HSE gives Sr3(AsO4)2 in R-3m a calculated E_g (direct) of 6.21 eV.

r²SCAN gives cubic V2WOs in Fm-3m a V/N of 13.9 A^3/atom.

In experiments on BaY2Si2O7F2 (P-1), the volume is 13.37 Å³/atom (293 K, diffraction). r²SCAN predicts that triclinic BaY2Si2O7F2 in P-1 has a V/N of 13.4 A^3/atom.

r²SCAN gives monoclinic UPtSi in C2/m an area-averaged γ of the equilibrium crystal shape (ECS) of 1.41 J/m², a percentage area of the main crystallographic form in the equilibrium habit of 32 %, a flatness of the Wulff polyhedron of 1.11, an elongation of the equilibrium crystal shape of 1.15, a sphericity of the equilibrium crystal shape of 0.91 and a formation energy of a 5 nm nanoparticle of -0.635 eV atom⁻¹.

the study of doping limits (r²SCAN, against HSE06's band edges) gives monoclinic Cu2CdSnSe3S in Cm an upper limit of the Fermi level under n-type doping, measured down from the CBM of 0.053 eV and a lowest Fermi level attainable by p-type doping, referenced to the VBM of 0.13 eV.

r²SCAN gives the (100) surface of Ta11Al4 in P42/mnm a surface energy σ of 2.41 J/m².

r²SCAN gives Sr2PbO4 in Pbam a single-particle level of the hole polaron measured from the VBM of 1.42 eV and an energy gain upon hole self-trapping of 0.41 eV.

r²SCAN gives GaNbO4 in C2/m a clamped-ion permittivity ε_∞ computed with the r2SCAN functional of 4.20.

GGA-PBEsol gives Zr6C3O2 in C2/m a V/N of 13.4 A^3/atom.

r²SCAN predicts that orthorhombic LuNiGa(101) surface in Pnma (no spin) has a surface energy σ of 1.34 J/m².

r²SCANh predicts that orthorhombic NiIrO4 in Cmmm has a formation energy of -0.97 eV atom⁻¹.

r²SCAN gives hexagonal LaRu3B2(10-10) surface in P6/mmm a r²SCAN adsorption energy E_ads of molecularly adsorbed H2O of -0.98 eV.

HSE predicts that Ag16InGa7B8Se32 in I-4 has a calculated band-gap energy (incl. SOC) of 1.83 eV, a calculated density of 5.76 g/cm^3 and a ΔE vs. competing phases of 23 meV atom⁻¹.

HSE predicts that monoclinic MgCrO4 in C2/m has a magnetization M of 0.00 Bohr magnetons per atom.

Experimentally, CsBiS2 (γ) has a band gap of 1.1 eV. HSE predicts that CsBiS2 in R-3m has a calculated energy band gap of 1.96 eV.

r²SCAN predicts that the (110) surface of CdMn7O12 in Im-3 has a r²SCAN ΔE_ads(O) of 1.464 eV, an OOH adsorption energy using the regularized-restored SCAN (r²SCAN) functional of 3.12 eV and an E_ads(O) − E_ads(OOH) (r²SCAN) of -1.65 eV.

r²SCAN+rVV10 predicts that Li2CdGe in Fm-3m has a formation energy of -0.25 eV atom⁻¹.

HSE gives In31OsTe16S32 in Cm a calculated energy band gap of 1.41 eV.

G0W0 from r²SCAN gives orthorhombic ordered SnTe0.25Se0.75 in Pmn21 a calculated G0W0 band gap of 0.40 eV.

r²SCAN gives the (121) surface of FePd4 in I4/m a r²SCAN adsorption energy E_ads of molecularly adsorbed H2O of -0.57 eV.

HSE predicts that orthorhombic CaMgTi2O6 in Pmc21 has a calculated energy band gap of 4.17 eV.

HSE predicts that cubic Sc2GeTe4 in Fd-3m has a calculated energy band gap of 0.87 eV.

r²SCAN gives orthorhombic Mg2GeO4(110) surface in Imma an IP of 6.00 eV.

r²SCAN gives cubic In31ZrN32 in Pm-3m a formation energy of 0.01 eV atom⁻¹.